wurtzite CdSe (P6$_3$mc)
functional: r²SCAN+rVV10
remark: the highest of several in any direction
longitudinal-optical (LO) phonon frequency at the Brillouin zone center: 206 cm^-1
experimental value: zone-centre LO phonon = 218 cm⁻¹ (hexagonal, infrared lattice spectra)

EuMnO$_3$ (Pnma)
functional: DFT (PBE)
shear modulus of a randomly oriented polycrystal: 69.1 GPa
orientation-averaged Young's modulus: 181 GPa
Poisson coefficient ν in the isotropic approximation: 0.308
stiffness matrix element C11: 220 GPa
stiffness matrix element C12: 109 GPa
stiffness matrix element C13: 107 GPa

Co3O4 (Fd-3m)
functional: HSEsol
formation energy: -1.51 eV/atom
experimental value: formation enthalpy = -910 kJ/mol (cubic, 298 K)

Ba$_2$GdInTe$_5$ (Cmc2$_1$)
functional: r²SCAN+D3
formation energy: -1.57 eV/atom

Ba3V2O8 (R-3m)
functional: DFT-LDA
theoretical VBM–CBM gap: 3.82 eV
experimental value: band gap = 3.57 eV (powder, UV-vis diffuse reflectance)

EuMg$_2$Sb$_2$ (P$\bar{3}$m1)
functional: DFT (PBEsol)
magnetic moment: 1.40 μ_B/atom
experimental value: saturation moment per atom = 1.4 μB (trigonal CaAl2Si2-type, single crystal, in a saturating field, 1.8 K, isothermal magnetization up to 5.5 T)

Al$_2$MgO$_4$ spinel (Fd$\bar{3}$m)
functional: r2SCAN meta-GGA
clamped-ion dielectric permittivity ε(∞): 2.88
experimental value: electronic permittivity = 3 (square of refractive index)

InPd$_2$Zr (Fm$\bar{3}$m)
functional: DFT (PBEsol)
cell parameter a: 6.532 Å
experimental value: a = 6.569 Å (polycrystal, 295 K, powder X-ray diffraction)